Simulation summary

Compound; Space group; Method; Remark; Result; measured
TiVH4; P4/mmm; r²SCAN; -; density of states at the Fermi energy 0.26 per eV per atom; -
intermetallic ScCu; Cmcm, no. 63; r²SCAN; -; "volume-normalized absorption cross section of a small nanosphere in water (400–700 nm) 25 μm²/μm³; volume-normalized absorption cross section of a small nanosphere in water (700–1350 nm) 5.4 μm²/μm³"; -
Eu₄OBr₆; P6₃mc, no. 186; r²SCAN+rVV10; -; cell volume per atom 27.7 Å³/atom; volume 28.51 Å³/atom (diffraction)
Ba(AsF₆)₂; P1, no. 1; r²SCAN+rVV10; -; m_h* (10° from c*) 18 m0; -
Ni(NO₃)₂; R3̄, no. 148; r²SCAN+U; -; "opposite-spin valence band edge below the VBM 0.62 eV; width of the fully spin-polarized energy window above the CBM 0.05 eV"; -
C22H14BrN3; Cc; r²SCAN+rVV10; -; computed minimum direct band gap 2.49 eV; -
thallium yttrium scandium telluride Tl₃Y₂ScTe₆; C2/m, no. 12; HSE; -; computed band gap 0.84 eV; -
Li2WSiN4; I-4; r²SCAN; -; "EFG V_zz (W) -11.7 ×10²¹ V/m²; W-site field-gradient asymmetry parameter 0.00; EFG V_zz (Si) -0.43 ×10²¹ V/m²; Si-site field-gradient asymmetry parameter 0.00; EFG V_zz (N) 1.34 ×10²¹ V/m²; N-site field-gradient asymmetry parameter 0.41"; -
rubidium neodymium promethium sulfide Rb₃Nd₂PmS₆; C2/m, no. 12; HSE; 4f levels left out; computed minimum direct band gap 3.43 eV; -
Ag₂HgSeBr₂; Cmc2₁, no. 36; r²SCAN+rVV10 shifted to the HSE06 gap; -; "real part of the refractive index for E ∥ a at 589 nm 2.46; refractive index along the b axis at 589 nm 2.53; index of refraction along c at a wavelength of 589 nm 2.50"; -
copper ruthenium oxide CuRu₂O₆; C2, no. 5; r²SCAN+U; -; "worst-axis resistivity scaling figure of merit ρ_0 × λ 203 ×10⁻¹⁶ Ω m²; degree of spin polarization of the current 1 %"; -
intermetallic Mg₂Cu₄Ga₃; Cmce, no. 64; r²SCAN; -; "EFG V_zz (Mg) 0.93 ×10²¹ V/m²; Mg-site field-gradient asymmetry parameter 0.53; size of the Mg NMR quadrupolar coupling C_Q 4.49 MHz; highest Mg NQR frequency 1.28 MHz"; -